First-principles data

When CaGe2O5 [P-1] (at 12 GPa) is calculated with r2SCAN, the cell volume per atom is 10.6 Å^3/atom. When CaGe2O5 (P-1) at ambient pressure is measured, the volume is 11.35 Å³/atom (diffraction).